Simulation summary

Within DFT-HSE06, CuIn₄Sb (C2/m, monoclinic) is found to have a density of states N(E) averaged over approximately EF ± 0.2 eV of 0.355 states/eV per atom. Within DFT-HSE06, Hf₆NiGe₂ (P-62m, hexagonal) is found to have a mean atomic volume of 19 Å³ per atom. Within DFT-HSE06, TaNbVW (F-43m, cubic) is found to have a density of states N(E) averaged over approximately EF ± 0.2 eV of 0.971 states/eV per atom and a ⟨vF⟩ of 5.967 10⁵ m/s. Within MS2, AuSnAs (R3m, rhombohedral) is found to have a formation enthalpy of 0.1 eV atom⁻¹. Within WC, WRuCoNi (Pmmm, orthorhombic) (+3% biaxial strain in the (001) plane, other dimensions held) is found to have a calculated band gap of 0.0 eV. Hf2ZrS6 (Cm) was studied in SOGGA, where its calculated band gap equals 0.7 eV. Within DFT-PBEsol, CdZn₅S₄Se₂ (P3m1, trigonal) (+2.25% shear strain between [0001] and [11-20]) (remark: without LO-TO splitting) is found to have a highest phonon wavenumber at q = 0 (without LO–TO splitting) of 338 cm-1. Within SOGGA, ZrAgGa₂ (P4/mmm, tetragonal) is found to have a lowest optical-branch frequency at the BZ center (negative for an imaginary mode) of 100.4 cm-1. Within DFT (LDA), SrBaSSe (R3m, rhombohedral) is found to have a mean atomic volume of 30 Å³ per atom. CsGaH₄ (F-43m, cubic) was studied in DFT-r2SCAN, where its formation enthalpy equals -0.3 eV atom⁻¹. Within DFT-r2SCAN, PbVO₂H (P4/mmm, tetragonal) (remark: not the ground state) is found to have a volumetric mass density of 8.266 g cm⁻³, a mean nearest-neighbor separation of 2.080 angstrom, a cell parameter a of 3.970 angstrom, a unit-cell edge length c of 3.711 angstrom and a ⟨d⟩ from the Pb site to its 12 NNs of 2.747 angstrom. Within HSEsol, rock-salt scandium monosulfide (Fm-3m, cubic) (+2.4% uniaxial strain along [110]) is found to have a mean atomic volume of 17 Å³ per atom. In the lab, unstrained ScS (Fm-3m) shows a volume of 17.23 Å³/atom (diffraction). KAlS₂ (C2/c, monoclinic) was studied in AK13, where its average high-frequency dielectric constant equals 2.857 and its zero-frequency electronic refractive index (directional average) equals 1.690. Zr2SSeTe2 (P3m1) (+1% uniaxial strain along [11-20], other dimensions held) was studied in r2SCAN+D3(BJ), where its lowest optical-branch frequency at the BZ center (negative for an imaginary mode) equals 23.11 cm-1. Within DFT-r2SCAN, Ni₂SnSb (P-6m2, hexagonal) (+2.4% biaxial strain in the (0001) plane) is found to have a cell parameter a of 4.033 angstrom, a unit-cell edge length c of 4.966 angstrom, a volumetric mass density of 8.497 g cm⁻³, a mean nearest-neighbor separation of 2.549 angstrom, a distance from tin to the closest atom in its first coordination shell of 2.644 angstrom and a longest center-to-vertex distance in the Sn coordination polyhedron of 2.644 angstrom. Within DFT-r2SCAN, Nb₂PtNi (I4/mmm, tetragonal) is found to have a ρ(300 K) of 13 μΩ cm.